## β-Li2SO4 in P21/c, -2.25% uniaxial strain along [010]
r2SCAN meta-GGA results
volume: 11.6 Å³/atom
measured: unstrained Li2SO4 (P21/c): volume = 11.70 Å³/atom (diffraction)

## tetragonal Ru2 Ta3 in P4/mmm, no. 123, (100) in-plane biaxial strain of +1%
DFT (PBEsol) results
volume: 15.9 Å³/atom

## trigonal Ge2 Pb1 Si1 in P3m1, no. 156
DFT (PBEsol) results
volume: 25.9 Å³/atom

## WMo in Imma, -2.4% uniaxial strain along [010]
DFT (PBEsol) results
volume: 15.4 Å³/atom

## rhombohedral Ga1 S3 Sb1 in R3c, no. 161, pressurized to 0.5 GPa
MACE-MPA-0 (machine-learned potential) results
volume: 22.8 Å³/atom

## orthorhombic Br2 F2 Ti1 in Cmmm, no. 65, (010) in-plane biaxial strain of +0.8%
MACE-MPA-0+D3(BJ) (machine-learned potential) results
volume: 25.6 Å³/atom

## rhombohedral Li2 O6 Ta1 V1 in R3, no. 146
PET-OMat-S+D3(BJ) (machine-learned potential) results
volume: 10.0 Å³/atom

## Ge2SSe in R-3m, at 4 GPa
DFT (PBE) results
volume: 20.0 Å³/atom

## orthorhombic Cd2 Mg2 S3 Te1 in Pmmm, no. 47, pressurized to 2 GPa
DFT (PBEsol) results
volume: 20.3 Å³/atom

## hexagonal Se6 Si1 W6 Zn1 in P-6, no. 174
GFN1-xTB (tight binding) results
volume: 19.9 Å³/atom

## rhombohedral Al1 In2 N5 Sc2 in R3m, no. 160, -1.5% [0001] uniaxial strain
DFT (PBEsol) results
volume: 11.1 Å³/atom

## cubic In2 O1 in Pn-3m, no. 224
r2SCAN meta-GGA results
volume: 21.1 Å³/atom

## PdNiGeSi in Pm
DFT-LDA results
volume: 13.5 Å³/atom

## cubic C3 Si5 in P-43m, no. 215, pressurized to 2 GPa
LAK results
volume: 12.5 Å³/atom

## hexagonal Al1 B1 N2 in P-62m, no. 189
r2SCAN+rVV10 results
volume: 11.1 Å³/atom

## hexagonal C1 Sn1 in P63/mmc, no. 194
DFT-LDA results
volume: 22.1 Å³/atom